Simulation summary

DFT (PBEsol) gives Ca2Ag8ZnHg (P-6m2) a DOS within ~0.4 eV of EF of 0.379 states/eV per atom, a shear modulus (VRH average) of 30.89 GPa, a VRH-averaged elastic modulus E of 82.17 GPa, an elastic stiffness constant C11 of 118.2 GPa, an elastic stiffness constant C12 of 56.02 GPa and an elastic stiffness constant C13 of 58.09 GPa.
r2SCAN meta-GGA gives Al3AsSb2 (P3m1) (at 1 GPa) a ΔV/V of -1.581 %.
r2SCAN meta-GGA gives Cu1 Nb1 Ni6 (Cmmm, orthorhombic) (under biaxial strain of -2% in the (001) plane) a lowest zone-center optical phonon frequency (negative if imaginary) of 102.2 1/cm.
r2SCAN meta-GGA gives S1 Se7 Zn8 (P3m1, trigonal) a density of 5.144 g/cm^3, an avg. NN distance rNN of 2.429 Å, a unit cell dimension a of 3.976 Å, a lattice parameter c of 26.12 Å and a ⟨d⟩ from the Zn site to its 4 NNs of 2.440 Å.
DFT-LDA gives Be1 Mg3 O4 (I-42m, tetragonal) an enthalpy of formation of -2.9 eV atom⁻¹.
DFT-LDA predicts that Al1 B1 Ga2 N4 (P-42m, tetragonal) (under biaxial strain of +0.75% in the (001) plane) has a calculated energy gap of 2.9 eV.
HSE06 hybrid DFT predicts that LiSc2NbO6 (R3) has a calculated minimum vertical band gap of 5.501 eV.
SevenNet-0 (machine-learned potential) predicts that Ca1 N1 O1 Y1 (P4/mmm, tetragonal) has an enthalpy of formation of -2.3 eV atom⁻¹.
DFT (PBEsol) predicts that Hg6 S1 Se1 Te4 (C2, monoclinic) has a calculated energy gap of 0.5 eV.
MACE-MPA-0 (machine-learned potential) gives Ag1 Pd1 Ti4 (Cmmm, orthorhombic) (remark: without LO-TO splitting) an ω_max(Γ) of 292 1/cm.
vdW-DF-C09 gives TiVS4 (P2/m) (on the lattice of HfVS4) a net magnetic moment μ of 0.2 μB/atom.
rVV10 gives S2 Si1 (Ibam, orthorhombic) (under 6 GPa) a volume of 20 Å^3/atom. As measured, S2 Si1 (I-42d) at ambient pressure has a volume of 21.34 Å³/atom (diffraction).
DFT (PBEsol) predicts that NiPtSn2 (P-3m1) (remark: without LO-TO splitting) has an ω_max(Γ) of 242 1/cm.
AM05+U predicts that Ge1 O4 Zn2 (I-42m, tetragonal) has a lowest zone-center optical phonon frequency (negative if imaginary) of 152.3 1/cm.
r2SCAN meta-GGA predicts that Ga2 Mg1 Ti1 (P4/mmm, tetragonal) has a density of 5.431 g/cm^3, an avg. NN distance rNN of 2.818 Å, a unit cell dimension a of 4.079 Å, a lattice parameter c of 3.889 Å and a ⟨d⟩ from the Ti site to its 12 NNs of 2.840 Å.
r2SCAN+D3(BJ)-ATM gives Ge2 Si1 Sn1 Te8 (P-4, tetragonal) (remark: doubtful) an average electronic part of the relative permittivity of 9.399 and a n∞ (orientational average) of 3.066.
DFT (PBEsol) predicts that Ge3 N2 O3 (Cmcm, orthorhombic) (remark: without LO-TO splitting) has an ω_max(Γ) of 844 1/cm.
DFT (PBEsol) predicts that K2ScSbTeS3 (Pm) (remark: doubtful) has an electron effective mass m* of 0.41 m_e.
PBEsol+D3 predicts that Br6 Cs1 In2 Rb1 (Cm, monoclinic) has a calculated energy gap of 2.6 eV.
MS-PBEl gives Ga2 Mn1 Ni3 (P-3m1, trigonal) (under biaxial strain of -1.5% in the (0001) plane) a net magnetic moment μ of 0.7 μB/atom.
MACE-MPA-0 (machine-learned potential) predicts that Bi1 In2 P1 (I-42d, tetragonal) has a volume of 32 Å^3/atom.
r2SCAN meta-GGA gives La1 O3 Tl1 (P6_3/mmc, hexagonal) a lowest zone-center optical phonon frequency (negative if imaginary) of -47.07 1/cm, an average electronic part of the relative permittivity of 4.909, a n∞ (orientational average) of 2.216 and a birefringence Δn (ne − no) of 0.002.
DFT-LDA gives Hf1 S3 Se3 Zr2 (P1, triclinic) (remark: doubtful: it includes the strain energy of another functional's geometry) an excess enthalpy over a mechanical mixture of P-31m HfZr2Se6 and P-31m HfZr2S6 of 1.185 meV/atom.
DFT-LDA gives V4GaGeC2 (P-6m2) a DOS within ~0.2 eV of EF of 0.517 states/eV per atom.
HSE06 hybrid DFT gives Ga1 Zr3 (Pm-3m, cubic) (lattice fixed to that of Zr3Sn) a DOS within ~0.2 eV of EF of 0.624 states/eV per atom and a Fermi velocity averaged over the Fermi surface of 3.903 10⁵ m/s.
HSE06 hybrid DFT predicts that Ga1 In1 (Cmcm, orthorhombic) has a calculated energy gap of 0.0 eV.
r2SCAN meta-GGA gives Cs2KLa3Te6 (C2/m) an enthalpy of formation of -1.8 eV atom⁻¹.
DFT-LDA predicts that As3 B1 Ga2 In1 P1 (Cm, monoclinic) (remark: doubtful: it includes the strain energy of another functional's geometry) has an enthalpy of formation of -0.1 eV atom⁻¹.
r2SCAN+D3(BJ) gives TaSnSSe3 (P3m1) a volume of 23 Å^3/atom.
TM gives L12 VIr3 an enthalpy of formation of -0.5 eV atom⁻¹.
WC gives Bi1 Na1 O6 Sc2 (R3, rhombohedral) (under 8 GPa) a volume of 12 Å^3/atom.
r2SCAN meta-GGA predicts that Al3 Ga1 Hf2 (R-3m, rhombohedral) has an enthalpy of formation of -0.5 eV atom⁻¹.